Relaxed structures from a DFT study of interstitial Mn in AlF3 (R-3c)

They can include metastable forms and reference structures, such as a clean host or a free molecule. Learned potentials proposed many of the starting structures, and made any amorphous part.

A periodic cell (Al16F48Mn, atomic moments summing to 4.5 μB), relaxed in r2SCAN with forces of up to 0.10 eV/Å left:
65
Lattice="-4.884 -8.4593 0 -9.768 0 0 -4.884 -2.8198 -8.323" pbc="T T T"
Al -12.164 -7.059 -8.307
Al -7.368 -7.046 -8.32
Al -9.771 -2.917 -8.298
Al -4.885 -2.847 -8.257
F -14.254 -9.908 -7.319
F -16.076 -8.141 -7.339
F -11.186 -8.135 -7.256
F -13.643 -7.439 -7.336
F -8.772 -7.418 -7.29
F -11.791 -5.666 -7.265
F -6.933 -5.663 -7.263
F -13.661 -3.943 -7.258
F -11.229 -3.201 -7.29
F -6.34 -3.198 -7.263
F -9.348 -9.897 -7.229
F -8.804 -3.96 -7.229
Al -14.658 -8.494 -6.257
Al -9.754 -8.459 -6.195
Al -12.234 -4.268 -6.216
Al -7.358 -4.26 -6.197
F -13.202 -8.786 -5.25
F -15.116 -7.079 -5.258
F -15.646 -9.596 -5.246
F -10.749 -9.535 -5.163
F -8.283 -8.823 -5.212
F -10.177 -7.046 -5.19
F -13.279 -5.346 -5.212
F -8.341 -5.344 -5.166
F -10.797 -4.559 -5.213
F -5.92 -4.582 -5.179
F -12.665 -2.851 -5.205
F -7.745 -2.779 -5.239
Al -12.214 -9.859 -4.172
Al -4.937 -5.693 -4.168
Al -12.191 -1.455 -4.177
Al -9.821 -5.599 -4.101
F -11.671 -6.046 -3.364
F -9.136 -3.792 -3.382
F -6.667 -8.626 -3.086
F -11.767 -8.483 -3.117
F -8.604 -7.24 -3.15
F -13.876 -6.872 -3.081
F -6.375 -6.035 -3.14
F -4.488 -4.294 -3.116
F -11.224 -2.538 -3.132
F -6.344 -2.502 -3.126
F -3.868 -1.777 -3.134
F -8.77 -1.498 -3.085
Al -9.725 -2.694 -2.15
Al -7.213 -7.244 -2.106
Al -12.368 -7.108 -2.144
Al -4.893 -2.852 -2.118
Mn -9.722 -5.701 -1.62
F -10.835 -7.486 -1.053
F -3.471 -3.177 -1.053
F -5.31 -1.456 -1.052
F -13.224 -8.166 -0.992
F -5.838 -7.411 -1.001
F -12.641 -5.667 -1.048
F -7.632 -5.736 -1.014
F -5.881 -3.911 -1.038
F -10.802 -3.793 -1.039
F -8.33 -3.187 -1.047
F -10.198 -1.405 -1.012
F -8.268 -8.222 -0.947

A periodic cell (Al16F48Mn, atomic moments summing to 4.6 μB), relaxed in r2SCAN with forces of up to 0.12 eV/Å left:
65
Lattice="-4.884 -8.4593 0 -9.768 0 0 -4.884 -2.8198 -8.323" pbc="T T T"
Al -19.497 -11.238 -8.32
Al -12.223 -7.091 -8.32
Al -7.368 -7.019 -8.315
Al -9.783 -2.888 -8.312
F -14.235 -9.891 -7.293
F -16.153 -8.109 -7.278
F -13.687 -7.405 -7.322
F -11.816 -5.693 -7.26
F -6.893 -5.619 -7.285
F -13.648 -3.897 -7.292
F -8.765 -3.922 -7.258
F -11.249 -3.123 -7.282
F -6.283 -3.116 -7.282
F -9.314 -9.856 -7.229
F -11.229 -8.144 -7.234
F -8.792 -7.338 -7.241
Al -14.685 -8.474 -6.288
Al -12.216 -4.233 -6.269
Al -7.313 -4.202 -6.266
Al -9.776 -8.444 -6.228
F -15.102 -7.041 -5.253
F -10.751 -4.529 -5.263
F -15.669 -9.552 -5.232
F -10.794 -9.494 -5.155
F -13.257 -8.792 -5.216
F -8.359 -8.803 -5.158
F -10.176 -7.033 -5.164
F -13.212 -5.31 -5.224
F -8.314 -5.273 -5.191
F -5.876 -4.527 -5.241
F -12.642 -2.837 -5.187
F -7.758 -2.802 -5.221
Al -12.263 -9.867 -4.175
Al -14.668 -5.626 -4.233
Al -9.777 -5.568 -4.189
Al -12.183 -1.425 -4.172
F -6.85 -8.415 -3.196
F -13.726 -6.71 -3.164
F -11.294 -5.893 -3.235
F -6.325 -5.912 -3.172
F -4.452 -4.237 -3.169
F -11.9 -8.378 -3.143
F -8.709 -6.645 -3.116
F -9.365 -4.206 -3.115
F -11.198 -2.466 -3.106
F -6.328 -2.474 -3.131
F -3.87 -1.808 -3.102
F -8.774 -1.746 -3.116
Mn -9.81 -8.38 -2.422
Al -12.349 -6.86 -2.065
Al -7.148 -7.014 -2.047
Al -4.945 -2.963 -2.025
Al -9.775 -2.807 -2.05
F -5.651 -7.227 -1.088
F -12.916 -5.477 -1.087
F -5.901 -4.165 -1.091
F -13.165 -8.08 -1.017
F -10.965 -6.806 -1.026
F -7.773 -5.68 -1.026
F -10.811 -3.874 -1.036
F -8.326 -3.178 -1.047
F -3.458 -3.11 -1.028
F -10.166 -1.364 -1.045
F -7.818 -8.183 -0.944
F -5.558 -1.87 -0.803

A periodic cell (Al16F48Mn, charge -1, atomic moments summing to 3.8 μB), relaxed in r2SCAN with forces of up to 0.13 eV/Å left:
65
Lattice="-4.884 -8.4593 0 -9.768 0 0 -4.884 -2.8198 -8.323" pbc="T T T"
Al -17.038 -7.008 -8.308
F -14.192 -9.718 -7.359
F -6.894 -5.501 -7.422
F -13.542 -3.876 -7.414
F -9.236 -9.802 -7.289
F -11.12 -8.04 -7.316
F -13.582 -7.287 -7.318
F -8.714 -7.275 -7.268
F -11.664 -5.577 -7.349
F -8.628 -3.685 -7.282
F -6.183 -3.056 -7.265
F -16.071 -8.011 -7.195
F -11.077 -3.105 -7.224
Al -14.601 -8.35 -6.256
Al -12.169 -4.198 -6.329
Al -7.207 -4.136 -6.274
Al -9.681 -8.406 -6.248
F -13.212 -5.329 -5.399
F -8.284 -5.242 -5.361
F -13.121 -8.723 -5.316
F -5.836 -4.633 -5.291
F -12.715 -2.831 -5.339
F -15.573 -9.459 -5.245
F -10.701 -9.471 -5.227
F -8.239 -8.743 -5.206
F -15.027 -6.976 -5.217
F -10.101 -7.001 -5.2
F -7.606 -2.756 -5.168
F -10.79 -4.593 -5.13
Al -12.164 -9.722 -4.191
Al -9.546 -5.618 -4.177
Al -16.963 -9.759 -4.084
Al -14.474 -5.608 -4.107
F -4.707 -3.842 -3.398
F -11.708 -8.247 -3.263
F -8.454 -6.695 -3.286
F -13.853 -7.121 -3.151
F -9.016 -4.206 -3.212
Mn -11.733 -3.525 -3.247
F -8.716 -1.556 -3.174
F -6.695 -8.346 -3.087
F -12.815 -5.26 -3.095
F -3.957 -1.454 -3.065
F -6.151 -5.824 -3.046
F -6.394 -2.194 -2.977
F -10.737 -6.009 -2.937
Al -12.235 -6.905 -2.176
Al -9.725 -2.686 -2.178
Al -7.176 -6.956 -2.084
Al -4.907 -2.646 -2.116
F -3.428 -3.235 -1.177
F -13.136 -8.079 -1.072
F -8.279 -7.998 -1.088
F -7.704 -5.564 -1.069
F -5.861 -3.822 -1.113
F -8.296 -3.064 -1.078
F -10.795 -7.418 -1.046
F -5.814 -7.258 -0.973
F -10.678 -3.966 -0.951
F -10.155 -1.311 -1.047
F -5.202 -1.385 -0.902
F -12.575 -5.706 -0.843
Al -7.28 -4.151 -0.053
Al -14.548 -8.384 -0.035
Al -9.702 -8.339 -0.015

A periodic cell (Al16F48Mn, charge -2, atomic moments summing to 3.2 μB), relaxed in r2SCAN with forces of up to 0.21 eV/Å left:
65
Lattice="-4.884 -8.4593 0 -9.768 0 0 -4.884 -2.8198 -8.323" pbc="T T T"
Al -9.765 -11.234 -8.299
Al -12.188 -6.97 -8.221
F -13.405 -3.94 -7.734
F -9.259 -9.787 -7.389
F -8.799 -3.845 -7.381
F -14.245 -9.783 -7.331
F -16.083 -8.026 -7.287
F -13.67 -7.261 -7.257
F -6.975 -5.568 -7.281
F -6.335 -3.163 -7.28
F -11.266 -8.107 -7.196
F -8.789 -7.337 -7.223
F -11.789 -5.582 -7.174
F -11.203 -3.077 -7.228
Al -14.61 -8.362 -6.263
Al -7.432 -4.155 -6.245
Al -12.393 -4.073 -6.197
Al -9.811 -8.457 -6.146
F -4.361 -3.299 -5.783
F -13.147 -8.665 -5.259
F -8.48 -5.238 -5.268
F -7.976 -2.773 -5.281
F -8.043 -8.64 -5.185
F -15.113 -6.988 -5.191
F -13.244 -5.347 -5.196
F -10.876 -4.552 -5.172
F -15.415 -9.406 -5.114
F -10.217 -6.989 -5.131
F -6.137 -4.658 -5.12
F -12.188 -2.628 -5.086
Mn -4.986 -1.88 -4.554
Al -12.147 -9.807 -4.187
Al -9.829 -5.554 -4.152
Al -4.94 -5.571 -4.162
Al -16.82 -9.665 -4.087
F -4.45 -4.172 -3.156
F -11.855 -8.294 -3.107
F -13.68 -6.602 -3.134
F -8.728 -6.598 -3.121
F -11.218 -5.867 -3.057
F -9.369 -4.173 -3.09
F -11.042 -2.351 -3.064
F -8.697 -1.648 -3.062
F -3.541 -1.535 -3.056
F -6.701 -8.27 -3.045
F -6.286 -5.9 -3.011
F -6.846 -3.307 -2.83
Al -5.267 -2.808 -2.162
Al -12.273 -6.942 -2.084
Al -7.342 -6.936 -2.018
Al -9.693 -2.749 -2.028
F -13.354 -7.984 -1.159
F -8.431 -8.038 -1.092
F -3.555 -3.093 -1.054
F -10.872 -7.304 -0.998
F -12.682 -5.549 -1.031
F -7.786 -5.55 -0.973
F -10.82 -3.798 -1.028
F -10.243 -1.327 -1.043
F -5.468 -1.347 -1.049
F -5.996 -7.311 -0.902
F -8.368 -3.116 -0.922
F -5.814 -3.898 -0.803
Al -9.849 -8.407 -0.02
Al -2.538 -4.124 -0.012

A periodic cell (Al16F48Mn, charge +3, atomic moments summing to 3.9 μB), relaxed in r2SCAN with forces of up to 0.14 eV/Å left:
65
Lattice="-4.884 -8.4593 0 -9.768 0 0 -4.884 -2.8198 -8.323" pbc="T T T"
F -8.975 -7.094 -7.37
F -11.434 -5.6 -7.371
F -8.914 -4.211 -7.354
F -14.158 -9.869 -7.272
F -9.389 -9.825 -7.284
F -16.137 -8.18 -7.284
F -13.695 -7.314 -7.303
F -13.602 -3.895 -7.275
F -6.339 -3.213 -7.283
F -11.299 -8.123 -7.218
F -6.847 -5.695 -7.178
F -11.195 -3.069 -7.185
Al -14.663 -8.447 -6.279
Al -9.819 -8.437 -6.24
Al -12.186 -4.248 -6.247
Al -7.352 -4.243 -6.24
F -8.3 -8.776 -5.302
F -15.162 -7.048 -5.253
F -13.204 -5.415 -5.319
F -7.822 -2.775 -5.312
F -15.625 -9.576 -5.245
F -10.753 -9.618 -5.174
F -13.22 -8.7 -5.239
F -10.194 -7.045 -5.196
F -8.304 -5.276 -5.159
F -10.801 -4.546 -5.175
F -5.763 -4.342 -5.088
F -12.848 -2.848 -5.117
Al -16.994 -9.756 -4.172
Al -12.352 -9.798 -4.18
Al -14.567 -5.846 -4.12
Al -9.776 -5.636 -4.107
Mn -4.864 -2.89 -4.123
F -4.221 -4.451 -3.178
F -6.439 -2.542 -3.239
F -8.839 -1.7 -3.154
F -3.929 -1.622 -3.231
F -11.753 -8.504 -3.1
F -6.853 -8.421 -3.13
F -13.641 -6.93 -3.138
F -8.763 -6.74 -3.124
F -11.241 -5.979 -3.127
F -6.289 -5.977 -3.134
F -9.343 -4.208 -3.121
F -11.251 -2.464 -3.132
Al -12.214 -7.06 -2.07
Al -7.333 -7.06 -2.081
Al -9.766 -2.799 -2.094
F -7.835 -5.688 -1.061
F -8.353 -8.176 -1.021
F -13.193 -8.118 -0.998
F -5.916 -7.379 -1.022
F -10.782 -7.286 -1.031
F -12.676 -5.602 -1.035
F -10.703 -3.91 -1.047
F -8.283 -3.13 -1.048
F -10.191 -1.418 -1.033
F -5.866 -3.987 -0.936
F -3.378 -3.06 -0.915
F -5.424 -1.381 -0.91
Al -7.424 -4.333 -0.059
Al -4.891 -2.822 -0.074
Al -14.654 -8.457 -0.025
Al -9.826 -8.329 -0.027
Al -12.081 -4.243 -0.043

A periodic cell (Al16F48Mn, charge +1, atomic moments summing to 3.9 μB), relaxed in r2SCAN with forces of up to 0.12 eV/Å left:
65
Lattice="-4.884 -8.4593 0 -9.768 0 0 -4.884 -2.8198 -8.323" pbc="T T T"
F -14.22 -9.888 -7.293
F -9.303 -9.925 -7.324
F -16.063 -8.146 -7.288
F -11.162 -8.13 -7.294
F -8.716 -7.472 -7.28
F -13.636 -7.425 -7.298
F -11.831 -5.666 -7.264
F -6.922 -5.654 -7.302
F -13.66 -3.93 -7.325
F -8.702 -3.861 -7.27
F -11.176 -3.224 -7.299
F -6.286 -3.148 -7.319
Mn -9.744 -5.661 -6.949
Al -9.759 -8.614 -6.229
Al -14.636 -8.486 -6.23
Al -12.3 -4.183 -6.224
Al -7.19 -4.202 -6.226
F -10.755 -9.655 -5.213
F -15.651 -9.569 -5.213
F -13.188 -8.826 -5.216
F -8.315 -8.822 -5.205
F -10.204 -7.187 -5.186
F -15.062 -7.066 -5.212
F -13.205 -5.326 -5.2
F -8.197 -5.309 -5.188
F -10.847 -4.496 -5.171
F -5.784 -4.547 -5.224
F -12.706 -2.79 -5.226
F -7.725 -2.847 -5.198
Al -14.63 -5.672 -4.152
Al -9.753 -5.661 -4.173
Al -12.192 -1.429 -4.154
Al -7.316 -1.44 -4.152
F -8.748 -6.745 -3.158
F -11.191 -5.998 -3.158
F -6.318 -5.982 -3.151
F -9.314 -4.252 -3.158
F -11.745 -8.483 -3.148
F -6.873 -8.483 -3.137
F -13.635 -6.756 -3.134
F -4.439 -4.266 -3.105
F -11.196 -2.529 -3.145
F -6.312 -2.511 -3.103
F -8.755 -1.758 -3.136
F -3.862 -1.766 -3.119
Al -12.195 -7.078 -2.118
Al -7.309 -7.075 -2.12
Al -9.75 -2.843 -2.117
Al -4.866 -2.847 -2.092
F -13.184 -8.168 -1.075
F -8.314 -8.142 -1.064
F -10.763 -7.381 -1.069
F -5.868 -7.394 -1.082
F -12.614 -5.675 -1.063
F -7.758 -5.684 -1.069
F -10.723 -3.935 -1.065
F -8.323 -3.179 -1.057
F -3.415 -3.207 -1.052
F -10.198 -1.441 -1.076
F -5.895 -3.913 -1.03
F -5.272 -1.414 -1.042
Al -12.132 -4.284 -0.051
Al -9.751 -0.027 -0.075
Al -9.759 -8.419 -0.049
Al -7.361 -4.296 -0.045

A periodic cell (Al16F48Mn, atomic moments summing to 4.5 μB), relaxed in r2SCAN:
65
Lattice="-4.884 -8.4593 0 -9.768 0 0 -4.884 -2.8198 -8.323" pbc="T T T"
Al -14.674 -11.257 -8.297
Al -12.175 -7.032 -8.298
Al -14.648 -2.845 -8.294
F -14.211 -9.846 -7.29
F -16.081 -8.112 -7.306
F -11.176 -8.133 -7.293
F -13.591 -7.353 -7.251
F -8.738 -7.385 -7.297
F -6.904 -5.641 -7.3
F -6.332 -3.154 -7.286
F -9.33 -9.923 -7.241
F -11.741 -5.637 -7.223
F -13.658 -3.922 -7.221
F -8.805 -3.864 -7.246
F -11.218 -3.124 -7.228
Al -9.733 -8.452 -6.276
Al -14.661 -8.433 -6.281
Al -7.332 -4.247 -6.276
Al -12.206 -4.227 -6.219
F -15.665 -9.508 -5.225
F -10.762 -9.512 -5.219
F -13.23 -8.789 -5.22
F -8.325 -8.774 -5.2
F -15.091 -7.049 -5.208
F -10.164 -7.048 -5.216
F -8.314 -5.309 -5.202
F -5.902 -4.578 -5.215
F -7.741 -2.824 -5.222
F -13.22 -5.286 -5.142
F -10.782 -4.58 -5.14
F -12.611 -2.817 -5.139
Al -12.204 -9.862 -4.213
Al -7.312 -9.799 -4.165
Al -9.707 -5.673 -4.164
Al -4.938 -5.664 -4.167
F -11.781 -8.479 -3.14
F -6.886 -8.433 -3.101
F -13.651 -6.721 -3.114
F -8.735 -6.725 -3.103
F -11.162 -6.108 -3.116
F -6.335 -5.979 -3.103
F -9.324 -4.232 -3.11
F -4.579 -4.185 -3.126
F -6.332 -2.464 -3.147
F -11.09 -2.386 -3.125
F -8.725 -1.728 -3.136
F -3.872 -1.727 -3.114
Mn -12.201 -4.222 -2.657
Al -12.257 -7.189 -2.006
Al -7.32 -7.046 -2.031
Al -9.607 -2.785 -2.004
Al -4.981 -2.7 -2.012
F -8.113 -3.024 -1.056
F -5.514 -1.285 -1.061
F -13.207 -8.36 -1.049
F -8.344 -8.132 -1.024
F -10.77 -7.363 -1.018
F -5.869 -7.384 -1.018
F -7.751 -5.619 -1.021
F -5.877 -3.902 -1.029
F -10.203 -1.407 -1.023
F -12.836 -6.027 -0.817
F -10.319 -3.852 -0.799
F -3.698 -2.795 -0.81
Al -12.201 -4.225 -0.123

A periodic cell (Al16F48Mn, atomic moments summing to 4.6 μB), relaxed in r2SCAN with forces of up to 0.13 eV/Å left:
65
Lattice="-4.884 -8.4593 0 -9.768 0 0 -4.884 -2.8198 -8.323" pbc="T T T"
Al -12.25 -7.01 -8.314
F -8.822 -7.277 -7.429
F -11.168 -3.188 -7.399
F -14.232 -9.852 -7.308
F -9.337 -9.827 -7.307
F -16.083 -8.1 -7.331
F -13.68 -7.369 -7.335
F -6.866 -5.62 -7.294
F -8.724 -3.888 -7.317
F -13.641 -3.835 -7.276
F -6.303 -3.114 -7.302
F -11.24 -8.077 -7.243
F -11.859 -5.613 -7.236
Al -9.731 -8.383 -6.352
Al -14.649 -8.433 -6.275
Al -7.28 -4.207 -6.271
Al -12.202 -4.127 -6.244
F -8.185 -8.637 -5.533
F -13.171 -8.763 -5.264
F -15.035 -6.978 -5.295
F -10.743 -4.505 -5.258
F -7.745 -2.788 -5.257
F -12.472 -2.643 -5.328
F -15.582 -9.464 -5.198
F -10.718 -9.463 -5.167
F -10.125 -7 -5.201
F -8.302 -5.247 -5.221
F -5.854 -4.5 -5.208
F -13.199 -5.151 -5.134
Al -12.247 -9.88 -4.199
Al -14.644 -5.644 -4.188
Al -9.75 -5.514 -4.196
Al -7.269 -9.655 -4.103
F -4.029 -2.318 -3.416
Mn -9.434 -8.634 -3.256
F -13.62 -6.78 -3.198
F -11.194 -5.958 -3.177
F -6.364 -5.922 -3.226
F -9.359 -4.111 -3.175
F -8.789 -1.675 -3.159
F -11.784 -8.462 -3.138
F -6.316 -8.318 -3.063
F -8.725 -6.498 -3.065
F -6.416 -2.521 -3.093
F -11.222 -2.409 -3.101
F -4.538 -4.494 -2.892
Al -12.222 -7.008 -2.107
Al -7.179 -7.039 -2.111
Al -4.913 -2.959 -2.081
Al -9.785 -2.739 -2.096
F -5.203 -1.378 -1.162
F -10.724 -7.388 -1.123
F -12.6 -5.614 -1.074
F -7.671 -5.602 -1.056
F -10.749 -3.852 -1.058
F -8.339 -3.114 -1.068
F -3.415 -3.118 -1.081
F -13.173 -8.09 -1.04
F -8.232 -8.046 -0.994
F -5.805 -7.243 -0.975
F -10.173 -1.355 -1.025
F -5.904 -3.831 -0.934
Al -14.624 -8.412 -0.006
Al -9.714 -8.444 -0.017
Al -12.186 -4.187 -0.038

A periodic cell (Al16F48Mn, charge -1, atomic moments summing to 3.8 μB), relaxed in r2SCAN with forces of up to 0.12 eV/Å left:
65
Lattice="-4.884 -8.4593 0 -9.768 0 0 -4.884 -2.8198 -8.323" pbc="T T T"
F -16.009 -7.991 -7.397
F -9.364 -9.806 -7.272
F -11.214 -8.064 -7.333
F -6.902 -5.589 -7.305
F -8.746 -3.836 -7.304
F -11.181 -3.19 -7.349
F -6.311 -3.092 -7.306
F -14.218 -9.839 -7.166
F -13.504 -7.423 -7.176
F -8.732 -7.33 -7.18
F -11.728 -5.651 -7.176
F -13.661 -4.021 -7.176
Al -9.841 -8.404 -6.27
Al -7.315 -4.183 -6.266
Al -14.665 -8.361 -6.245
Al -12.214 -4.227 -6.18
F -10.916 -9.488 -5.364
F -15.823 -9.364 -5.3
F -12.647 -2.755 -5.263
F -10.253 -6.983 -5.214
F -15.106 -6.941 -5.249
F -8.353 -5.252 -5.205
F -10.767 -4.479 -5.165
F -5.88 -4.498 -5.234
F -7.815 -2.795 -5.229
F -13.378 -8.801 -5.056
F -8.491 -8.761 -5.129
F -13.169 -5.295 -5.122
Al -12.216 -9.856 -4.202
Al -7.397 -9.801 -4.181
Al -4.888 -5.572 -4.164
Al -9.808 -5.61 -4.144
F -6.166 -2.491 -3.393
F -11.126 -2.403 -3.328
F -11.665 -8.457 -3.25
F -6.382 -5.885 -3.215
F -6.951 -8.386 -3.135
F -13.708 -6.691 -3.143
F -8.796 -6.689 -3.135
F -11.256 -5.951 -3.113
F -9.377 -4.218 -3.086
F -4.43 -4.194 -3.132
F -3.819 -1.814 -3.089
F -8.655 -1.836 -2.999
Al -7.332 -6.928 -2.121
Al -9.924 -2.801 -2.081
Al -12.298 -7.017 -2.02
Al -5.013 -2.832 -2.025
F -11.104 -3.856 -1.276
F -6.849 -2.551 -1.204
F -5.112 -1.138 -1.182
F -5.901 -7.199 -1.1
F -7.8 -5.476 -1.15
F -10.489 -1.376 -1.139
F -8.209 -7.94 -0.95
F -10.624 -7.168 -0.986
F -12.769 -5.582 -1.005
F -5.628 -4.301 -1.045
F -3.601 -3.043 -0.915
Mn -7.688 -0.707 -0.896
F -8.87 -3.266 -0.741
Al -4.921 -8.335 -0.118
Al -7.279 -4.098 -0.102
Al -9.668 -8.314 -0.004
Al -2.534 -4.169 -0.015

A periodic cell (Al16F48Mn, charge -2, atomic moments summing to 3.2 μB), relaxed in r2SCAN with forces of up to 0.21 eV/Å left:
65
Lattice="-4.884 -8.4593 0 -9.768 0 0 -4.884 -2.8198 -8.323" pbc="T T T"
Al -14.625 -2.835 -8.243
Al -12.209 -7.047 -8.087
F -10.795 -8.246 -7.688
F -11.691 -5.402 -7.493
F -16.23 -8.211 -7.351
F -13.965 -7.396 -7.447
F -6.872 -5.603 -7.362
F -14.292 -9.842 -7.27
F -8.761 -3.844 -7.295
F -9.227 -9.934 -7.16
F -8.689 -7.306 -7.174
F -13.722 -3.938 -7.192
F -11.243 -3.055 -7.198
F -6.325 -3.093 -7.238
Al -14.806 -8.429 -6.261
Al -9.749 -8.439 -6.258
Al -7.298 -4.211 -6.275
F -12.076 -7.307 -6.229
Al -12.245 -4.236 -6.165
F -10.9 -9.446 -5.301
F -15.356 -7.072 -5.258
F -15.781 -9.534 -5.215
F -13.453 -8.899 -5.152
F -8.175 -5.334 -5.22
F -10.501 -4.482 -5.214
F -5.886 -4.526 -5.216
F -7.778 -2.827 -5.191
F -8.398 -8.809 -5.113
F -10.013 -7.01 -5.126
F -12.661 -2.794 -5.112
Mn -12.371 -6.157 -4.62
Al -12.287 -9.842 -4.187
Al -14.634 -5.668 -4.136
Al -9.541 -5.547 -4.128
Al -2.468 -1.397 -4.089
F -11.823 -8.417 -3.204
F -6.319 -2.372 -3.173
F -8.618 -6.662 -3.096
F -10.898 -5.84 -3.083
F -9.133 -4.142 -3.091
F -4.575 -4.137 -3.066
F -11.148 -2.46 -3.099
F -6.929 -8.466 -3.033
F -6.312 -5.911 -3.021
F -8.731 -1.737 -3.032
F -3.878 -1.719 -3.03
F -14.232 -7.532 -2.86
Al -12.626 -7.05 -2.196
Al -7.276 -7.013 -1.984
Al -9.738 -2.817 -2.015
Al -4.972 -2.777 -2.043
F -10.896 -7.361 -1.067
F -10.856 -3.918 -1.11
F -6.034 -3.797 -1.076
F -8.396 -8.065 -1.016
F -12.839 -5.628 -1.04
F -3.542 -3.133 -0.981
F -10.218 -1.418 -0.979
F -5.359 -1.347 -1.032
F -13.161 -8.198 -0.865
F -5.924 -7.419 -0.899
F -7.748 -5.629 -0.922
F -8.396 -3.166 -0.924
Al -9.884 -8.381 -0.011
Al -2.492 -4.234 -0.036

A periodic cell (Al16F48Mn, charge +1, atomic moments summing to 3.9 μB), relaxed in r2SCAN:
65
Lattice="-4.884 -8.4593 0 -9.768 0 0 -4.884 -2.8198 -8.323" pbc="T T T"
Al -14.657 -11.273 -8.311
Al -9.762 -11.254 -8.316
Al -17.093 -7.056 -8.317
Al -12.212 -7.042 -8.304
F -14.201 -9.858 -7.301
F -9.318 -9.849 -7.309
F -16.087 -8.126 -7.294
F -11.185 -8.117 -7.334
F -13.643 -7.374 -7.301
F -8.761 -7.355 -7.283
F -11.779 -5.612 -7.342
F -6.891 -5.635 -7.282
F -13.639 -3.883 -7.291
F -8.765 -3.878 -7.251
F -11.2 -3.123 -7.278
F -6.302 -3.137 -7.246
Al -14.657 -8.463 -6.269
Al -9.76 -8.458 -6.274
Al -12.192 -4.211 -6.268
Al -7.32 -4.227 -6.282
F -10.787 -9.522 -5.253
F -15.652 -9.539 -5.228
F -13.223 -8.788 -5.226
F -8.337 -8.787 -5.227
F -10.238 -7.064 -5.247
F -15.054 -7.047 -5.229
F -13.182 -5.311 -5.242
F -8.338 -5.298 -5.184
F -10.77 -4.602 -5.236
F -12.635 -2.828 -5.204
F -5.925 -4.598 -5.145
F -7.717 -2.856 -5.123
Al -17.095 -9.856 -4.205
Al -12.198 -9.786 -4.181
Al -14.551 -5.674 -4.199
Al -9.819 -5.718 -4.173
F -6.871 -8.467 -3.153
F -9.486 -4.174 -3.166
F -11.771 -8.408 -3.144
F -8.867 -6.898 -3.133
F -13.601 -6.718 -3.137
F -6.206 -6.079 -3.107
F -11.226 -5.954 -3.115
Mn -7.409 -4.379 -3.137
F -4.477 -4.214 -3.15
F -11.232 -2.448 -3.125
F -6.229 -2.323 -3.127
F -8.74 -1.749 -3.115
F -3.84 -1.708 -3.116
Al -7.372 -7.135 -2.091
Al -12.2 -7.042 -2.057
Al -4.819 -2.769 -2.08
Al -9.849 -2.749 -2.067
F -13.226 -8.127 -1.058
F -7.743 -5.641 -1.082
F -5.939 -3.884 -1.136
F -8.347 -3.203 -1.122
F -8.33 -8.176 -1.024
F -10.768 -7.385 -1.037
F -5.929 -7.4 -1.028
F -12.646 -5.636 -1.033
F -10.789 -3.873 -1.041
F -3.441 -3.158 -1.037
F -10.216 -1.386 -1.015
F -5.298 -1.423 -1

A periodic cell (Al16F48Mn, charge -3, atomic moments summing to 3.7 μB), relaxed in r2SCAN with forces of up to 0.27 eV/Å left:
65
Lattice="-4.884 -8.4593 0 -9.768 0 0 -4.884 -2.8198 -8.323" pbc="T T T"
Al -16.981 -7.058 -8.291
Al -12.225 -7.072 -8.254
Al -4.908 -2.854 -8.273
Al -9.89 -2.797 -8.237
F -9.781 -5.794 -7.478
F -6.398 -3.303 -7.379
F -11.424 -3.124 -7.353
F -15.985 -8.207 -7.302
F -11.14 -8.154 -7.32
F -6.624 -5.738 -7.331
F -13.698 -3.96 -7.333
F -9.381 -9.944 -7.164
F -14.254 -9.834 -7.236
F -8.5 -7.661 -7.185
F -13.639 -7.424 -7.199
F -12.045 -5.676 -7.176
F -9.015 -3.677 -7.038
Al -14.642 -8.474 -6.161
Al -9.722 -8.464 -6.181
Al -12.354 -4.218 -6.19
Al -9.334 -5.291 -5.922
Al -6.578 -4.141 -5.783
F -10.172 -6.989 -5.384
F -10.841 -4.474 -5.356
F -5.183 -3.173 -5.345
F -12.58 -2.784 -5.161
F -7.643 -2.619 -5.154
F -15.644 -9.575 -5.137
F -10.786 -9.31 -5.064
F -8.319 -8.832 -5.055
F -13.211 -8.73 -5.119
F -15.118 -7.169 -5.097
F -13.316 -5.256 -5.13
Mn -7.784 -5.294 -4.152
Al -12.177 -9.778 -4.063
Al -5.059 -5.567 -4.092
Al -12.177 -1.448 -4.064
F -13.677 -6.706 -3.124
F -11.141 -2.564 -3.11
F -11.792 -8.417 -2.999
F -8.61 -6.884 -3
F -11.281 -5.879 -3.043
F -4.429 -4.24 -2.953
F -9.027 -4.105 -3.009
F -6.294 -2.391 -3.011
F -3.827 -1.779 -3.017
F -8.738 -1.647 -3.035
F -6.823 -8.603 -2.925
F -6.186 -6.182 -2.699
Al -12.214 -6.918 -2.11
Al -9.702 -2.85 -2.063
Al -4.867 -2.83 -1.974
Al -7.37 -7.188 -1.873
F -10.702 -3.971 -1.079
F -6.001 -3.913 -1.078
F -10.181 -1.42 -1.064
F -13.285 -8.029 -1
F -10.813 -7.35 -0.978
F -12.677 -5.607 -0.98
F -3.365 -3.162 -1.006
F -5.333 -1.376 -1.021
F -8.377 -8.226 -0.873
F -7.831 -5.693 -0.902
F -8.34 -3.116 -0.911
F -5.984 -7.421 -0.799
